Task: estimate the DFT (PBE) result for ScGaAlInO6 (space group R3).
Answer: volume 11.9 Å3/atom

Q: What does DFT (r2SCAN) give for chalcopyrite BeSiN2 (space group I-42d)?
A: The volume is 8.3 Å3/atom.
Experimentally, BeSiN2 (Pna21) has a volume of 8.36 Å³/atom (diffraction).

Task: estimate the PET-OMAD-S+D3(BJ) (machine-learned potential) result for orthorhombic SiS2.
Answer: lowest zone-center optical phonon frequency (negative if imaginary) 91.65 1/cm

Q: What does PET-OMAD-S (machine-learned potential) give for Hf3ZrN2 (space group Amm2) (-1% biaxial strain in the (001) plane)?
A: The energy relative to the unstrained structure is 3.885 meV atom⁻¹ and the average in-plane stress (tensile positive) is -4.151 GPa.